DFT results

- InAsS in P21/m: r2SCAN+rVV10 (remark: may be too low, without LO-TO splitting) highest phonon frequency 296 cm-1
- Pb$_3$Zn$_3$WO$_{14}$P$_2$ in P321: r²SCAN mean on site force constant (Pb) 95 N/m, mean on site force constant (Zn) 179 N/m, mean on site force constant (W) 573 N/m, mean on site force constant (P) 957 N/m, mean on site force constant (O) 272 N/m
- MnSr$_2$O$_4$ in I4/mmm, at 600 K: r2SCAN+U frequency below which heat is carried in 100 nm grains (50%) 106 cm-1, frequency below which heat is carried in 100 nm grains (90%) 405 cm-1
- Yb$_2$TbPrS$_6$ in P2$_1$/m, at 600 K: r2SCAN+rVV10 frequency below which heat is carried (50%) 43 cm-1, frequency below which heat is carried (90%) 99 cm-1
- BaOCNI in Pnma: r²SCAN rms displacement at 298 K (I, a) 0.133 Å, rms displacement at 298 K (I, b) 0.131 Å, rms displacement at 298 K (I, c) 0.131 Å
- Nb$_4$Sr$_5$O$_{15}$ in P-3m1: r²SCAN volume 13.3 Å³/atom; vs experiment: Nb4Sr5O15 (P-3c1): volume 13.30 Å³/atom (293 K, diffraction)
- Ag$_4$TeO$_5$ in I4/m: r2SCAN+SOC (remark: The undoped crystal's own electrons and holes change the coefficient by 10 μV/K or more up to 10¹⁹ per cm³ at 300 K, up to 10²¹ at 600 K and up to 10²¹ at 900 K, and the second set's often at heavier doping and lower temperature too. Those values, of which some even have their sign reversed, hang on the gap, and on giving electrons and holes the same relaxation time. r2SCAN usually makes a gap too narrow. HSE06 gives these bands a gap of 0.86 eV) undoped Seebeck coefficient (300 K) -172 μV/K, undoped Seebeck coefficient (600 K) -121 μV/K, undoped Seebeck coefficient (900 K) -110 μV/K
- RbCs$_3$Cl$_4$ in Cmmm: r2SCAN+rVV10 highest phonon frequency 167 cm-1, highest longitudinal phonon frequency at gamma 167 cm-1, mean phonon frequency 85 cm-1, Debye temperature of the mean phonon frequency 163 K, widest phonon gap 11 cm-1, zero point energy 15.8 meV/atom
- magnesium zirconium trioxide in R-3: r²SCAN volume 11.6 Å³/atom
- Mo$_2$WSe$_4$S$_2$ in P3m1, holes: HSE06+SOC Seebeck coefficient at 900 K (doping 1e+18 per cm³) 648 μV/K, Seebeck coefficient at 900 K (doping 1e+19 per cm³) 479 μV/K, Seebeck coefficient at 900 K (doping 1e+20 per cm³) 286 μV/K, Seebeck coefficient at 900 K (doping 1e+21 per cm³) 119 μV/K
- NbBO$_4$ in I4$_1$/amd: r²SCAN energy of formation -2.80 eV/atom
- Zn$_2$GeSiN$_4$ in P2$_1$, at 600 K: r²SCAN lattice thermal conductivity 20 W/(m K), isotopically pure lattice thermal conductivity 20 W/(m K), lattice thermal conductivity in 100 nm grains 7.8 W/(m K), lattice thermal diffusivity 5.9 mm²/s, isochoric heat capacity 3.40 MJ/(m³ K), heat capacity weighted anharmonic linewidth percent of frequency 1.5